Calculated properties

Calculations on ilmenite-type sodium metaniobate [R-3] (-1% strain applied along the [11-20] axis) with HSE06@PBE yield a calculated E_gap of 6.02 eV. In the lab, unstrained NaNbO3 (orthorhombic perovskite, Pbcm) shows a band gap of 3.45 eV.

Calculations on hexagonal Hg3AsSe4I [P63mc] (under 4.5 GPa pressure) with HSE06@PBE yield a calculated E_gap of 1.81 eV. In experiments on Hg3AsSe4I (P63mc) at ambient pressure, the band gap is 2.13 eV (optical absorption).

With GW (G0W0@PBE), we obtain for zinc-blende SiGe [F-43m] a calculated E_gap of 1.03 eV. In experiments on Si0.5Ge0.5 (alloy, amorphous), the optical gap is 1.45 eV (film, hydrogenated a-Si,Ge:H, about 50 at.% Ge, glow discharge, Tauc plot).

With PBEsol, we obtain for monoclinic ordered Ta0.25Nb0.75O2 [C2/m] a calculated E_gap of 0.00 eV.

With GW (G0W0@PBEsol), we obtain for monoclinic TaSbO5 [Pm] (under 12 GPa pressure) a calculated E_gap of 4.63 eV.

Calculations on tetragonal ordered Mg0.25Zn0.75O [I-42m] with LDA yield a calculated E_gap of 1.32 eV. In the lab, Mg0.25Zn0.75O (alloy, wurtzite, P63mc) shows a band gap of 3.8 eV (film, 300 K, optical absorption).

With PBE, we obtain for monoclinic Sr2AlTaO6 (strontium aluminum tantalate) [C2/m] a calculated E_gap of 3.74 eV.

Calculations on monoclinic MgZn2O3 [Cm] (+0.75% isotropic strain within the (001) plane) with PBE yield a calculated E_gap of 1.78 eV. Experiment gives MgZn2O3 (alloy, P63mc) a band gap of 3.99 eV (film, optical transmission).